Cu2O(SeO3) (P213): calculated and measured properties

Net moment: calculated: r2SCAN meta-GGA 0.143 μB/atom; r2SCAN+rVV10 0.143 μB/atom; r2SCAN+U 0.143 μB/atom | experiment: 0.143 μB/atom (at 2 K, by SQUID magnetometry, on a single crystal); 0.151 μB (saturation moment per atom, single crystal, 5 K, magnetometry); 0.1429 μB (saturation moment per atom, single crystal, 2 K, SQUID magnetometry)
Highest zone-center phonon (calculated without LO-TO splitting): calculated: r2SCAN meta-GGA 798 cm⁻¹ | experiment: 831 cm⁻¹ (cubic P2_13, single crystal, 20 K, IR reflectance)
Band gap: calculated: r2SCAN meta-GGA 1.29 eV; r2SCAN+U 2.11 eV; HSE06 hybrid DFT 3.64 eV; r2SCAN+rVV10 1.29 eV | experiment: 2.5 eV (optical gap, roughly, the onset of charge-transfer excitations, at 15 K, by spectroscopic ellipsometry, on a single crystal)
Bulk modulus: calculated: r2SCAN meta-GGA 67.1 GPa; r2SCAN+U 69 GPa | experiment: 74.8 GPa (cubic, quoted from earlier high-pressure experiment)